compound & symmetry & case & theory & remark & result & expt. \\
\hline
ZnBe2S2Se & C222 & - & GGA-PBEsol & doubtful & hole mass (harmonic mean over directions) 0.459 m_e & - \\
Cd3AsCl3 & Pm & - & HSE06 & - & calculated band gap 1.55 eV & - \\
C2H6Hg & P21/c & - & HSE06+D3 & doubtful & mean electron mass 1.04 electron masses & - \\
Sb2Se2Te & R3m & +2.25% shear strain between [11-20] and [1-100] & r²SCAN+D3(BJ) & - & calculated band gap 0.48 eV & - \\
NbSn2 & P6422 & - & AM05 & doubtful: it includes the strain energy of another functional's geometry & energy of formation -0.15 eV per atom & - \\
TiZrVS6 & P3m1 & - & rev-vdW-DF2 & - & net moment 0.11 μB per atom & - \\
NbAu6Ni & P4/mmm & - & r²SCAN & doubtful: two programs disagree under PBEsol & lattice constant a 4.090 Å; lattice constant c 8.029 Å & - \\
Zr2FeCo2 & Immm & - & WC & - & density of states within about 0.2 eV of the Fermi level 1.030 states/eV per atom; spin polarisation near the Fermi level -12.34 %; largest spin moment on one atom 2.198 μB & - \\
Ta6MoW4Fe & Imm2 & - & HSE06 & - & calculated band gap 0.00 eV & - \\
W5Al & C2/m & - & SCAN & - & density of states within about 0.2 eV of the Fermi level 0.500 states/eV per atom & - \\
SnBiSe3 & R-3 & (0001) biaxial strain, ε = -0.8% & PET-OMat-S+D3(BJ) (machine-learned potential) & - & energy relative to the unstrained cell 0.914 meV/atom; mean in-plane stress, positive in tension -0.625 GPa & - \\
La5P4Sb & C2/m & -0.5% biaxial strain in the (001) plane & GGA-PBEsol & - & energy relative to the unstrained cell 0.669 meV/atom; mean in-plane stress, positive in tension -0.703 GPa & - \\
BaSb & P63/mmc & - & PBEsol+D3(BJ) & - & density of states within about 0.2 eV of the Fermi level 1.290 states/eV per atom; mean Fermi velocity 3.051 10⁵ m/s & - \\
ZnSnGePAs & P1 & - & HSE06 & - & calculated smallest direct gap 0.648 eV & - \\
HgCl2 & Pnma & - & r²SCAN+D3(BJ) & - & volume 26.8 Å³ per atom & volume = 27.37 Å³/atom (diffraction) \\
Nb3V & Cmcm & - & GGA-PBEsol & - & density of states within about 0.2 eV of the Fermi level 1.479 states/eV per atom & - \\